First-principles data

r2SCAN gives MgMnTe$_2$ (I$\bar{4}$2d) a volume of 33 Å³ per atom. r²SCAN+rVV10 gives aphthitalite (K$_3$Na(SO$_4$)$_2$) a volume of 14 Å³ per atom. In experiments on it, the volume is 14.59 Å³/atom (diffraction). HSE06 predicts that RbAgHfTe$_3$ (P2$_1$/m) has a volume of 33 Å³ per atom. Experiment gives RbAgHfTe3 (P21/m) a volume of 31.51 Å³/atom (diffraction). r²SCAN+rVV10 gives Hf5Te4 (I4/m) a volume of 24 Å³ per atom. r²SCAN+rVV10 predicts that Ag$_2$ZnIn$_2$S$_5$ (C222$_1$) has a volume of 23 Å³ per atom. r²SCAN+rVV10 predicts that CuAlSnSe$_4$ (I$\bar{4}$) has a volume of 25 Å³ per atom. r2SCAN gives Hf$_2$NbTc$_3$ (P4/mmm) a volume of 17 Å³ per atom. r²SCAN+U gives MgFeAl$_6$Si$_2$O$_{12}$(BO$_3$)$_2$ (Pmc2$_1$) a volume of 11 Å³ per atom. r²SCAN+rVV10 gives RbCdScTe$_3$ (Cmcm) a volume of 33 Å³ per atom. r²SCANh gives ZnIn$_2$SnP$_4$ (I$\bar{4}$) a volume of 24 Å³ per atom. r2SCAN predicts that La$_2$Pt$_4$AlSi$_3$ (P$\bar{4}$m2) has a volume of 19 Å³ per atom. r2SCAN predicts that orthorhombic DyAlO$_3$ has a volume of 10 Å³ per atom. PBEsol predicts that Ru3Si7 (Im-3m) has a volume of 14 Å³ per atom. r2SCAN gives NiPtSi$_2$ (P2$_1$/m) a volume of 14 Å³ per atom. r2SCAN predicts that Sc$_4$SeS$_2$ (R$\bar{3}$m) has a volume of 20 Å³ per atom. r2SCAN gives Bi$_3$RuO$_7$ (C222$_1$) a volume of 14 Å³ per atom. r2SCAN predicts that BiPdSe (P213) has a volume of 23 Å³ per atom. r²SCAN+rVV10 predicts that Sr$_3$Sc$_4$O$_9$ (R3) has a volume of 14 Å³ per atom. r2SCAN predicts that ScAl3N4 (Amm2) has a volume of 11 Å³ per atom. r2SCAN predicts that BaCuO2 (Cmcm) has a volume of 16 Å³ per atom. r2SCAN predicts that CaCd3O4 (Imm2) has a volume of 16 Å³ per atom. r2SCAN predicts that CaGeN2 (I-42d) has a volume of 13 Å³ per atom. r2SCAN predicts that Ba4Pb3BiO12 (P2/m) has a volume of 16 Å³ per atom. optB86b-vdW gives SiTe (R3m) a volume of 25 Å³ per atom. r2SCAN predicts that PrZnGa$_3$ (I$\bar{4}$m2) has a volume of 19 Å³ per atom. r2SCAN predicts that Cu$_8$Ga (I4/mmm) has a volume of 12 Å³ per atom. r2SCAN gives D019 Mg$_3$Sn a volume of 22 Å³ per atom. r2SCAN gives InCr$_3$Re$_2$Se$_8$ (R$\bar{3}$m) a volume of 22 Å³ per atom. r2SCAN predicts that Mn3Ga2Al2 (C2/m) has a volume of 14 Å³ per atom. HSE06 predicts that Ba$_2$ZnAs$_2$ (Ibam) has a volume of 31 Å³ per atom. Experiment gives Ba2ZnAs2 (Ibam) a volume of 30.14 Å³/atom (200 K, diffraction). r2SCAN gives AgInTeS (I2$_1$2$_1$2$_1$) a volume of 29 Å³ per atom. HSEsol predicts that ordered AlSb$_{0.25}$As$_{0.75}$ (P$\bar{4}$3m) has a volume of 24 Å³ per atom.